Calculated properties

crystal	symmetry	case	experiment	theory	remark	result
Mg4La	I4/m, tetragonal	-	-	PET-MAD-S 1.6 (machine-learned potential)	-	bulk elastic modulus 35 GPa
MgZnTl2F6	Fm-3m, cubic	-	-	PBEsol	without LO-TO splitting	highest phonon wavenumber at q = 0 (without LO–TO splitting) 459 cm^-1
ReMoS3Te	P3m1, trigonal	at 6 GPa	-	r2SCAN+D3(BJ)-ATM	-	electronic density of states near the Fermi level (within about 0.2 eV) 0.351 states/eV per atom
Ba2AgAs	Fm-3m	-	-	MS2	-	formation energy -0.70 eV per atom
Hf4N	Pm-3m, cubic	-0.75% uniaxial strain along [001]	-	PBEsol	without LO-TO splitting	highest phonon wavenumber at q = 0 (without LO–TO splitting) 528 cm^-1
Ba2LaNbO6	I4/m, tetragonal	+1.6% uniaxial strain along [100]	unstrained Ba2LaNbO6 (C2/m): volume = 16.10 Å³/atom (diffraction)	r2SCAN+rVV10	-	mean atomic volume 16.1 Å^3/atom
MgHg2Zn2Se5	I-4m2	-	-	PET-OMAD-S (machine-learned potential)	-	wavenumber of the lowest-lying optical phonon at the Brillouin zone centre (negative if imaginary) 20.94 cm^-1; average κL at 300 K 1.228 W/(m·K); κ_lat ⊥ c at 300 K 1.509 W/(m·K); κl,avg (300 K, no isotope scattering) 1.244 W/(m·K)
TaO2H	R3m, rhombohedral	-	-	r2SCAN+D3(BJ)	-	mean atomic volume 9.7 Å^3/atom
MgPd2In	Fm-3m	-	-	r2SCAN	-	mean atomic volume 16.6 Å^3/atom
Pd2Ni4ZnCd5	I4/mmm	at 1.5 GPa	-	PET-OMAD-S (machine-learned potential)	without LO-TO splitting	highest phonon wavenumber at q = 0 (without LO–TO splitting) 237 cm^-1
NbVN2	Imm2, orthorhombic	+2.4% uniaxial strain along [001]	-	SevenNet-l3i5 (machine-learned potential)	-	strain energy 4.416 meV atom⁻¹; longitudinal stress in uniaxial tension (+) or compression (−) 5.862 GPa
HfWS2Te2	P-6m2, hexagonal	-	-	r2SCAN+rVV10	-	wavenumber of the lowest-lying optical phonon at the Brillouin zone centre (negative if imaginary) 21.60 cm^-1
WMoTe4	P-6m2, hexagonal	-	-	DSH	-	computed energy gap 1.27 eV
alpha′-Ag3In	Pm-3m	+1.12% shear strain between [001] and [110]	-	HSE06	-	electronic density of states near the Fermi level (within about 0.2 eV) 0.245 states/eV per atom; mean magnitude of the group velocity on the Fermi surface 14.23 10⁵ m/s; strain energy 0.365 meV atom⁻¹; τ_shear 0.578 GPa
TiIrZnAl	F-43m, cubic	-1% uniaxial strain along [111]	-	PET-OMat-S (machine-learned potential)	-	strain energy 1.235 meV atom⁻¹; longitudinal stress in uniaxial tension (+) or compression (−) -2.742 GPa
Sc2CrAuC	P4/mmm, tetragonal	at 4 GPa	-	r2SCAN	-	magnetic moment per atom 0.48 μ_B/atom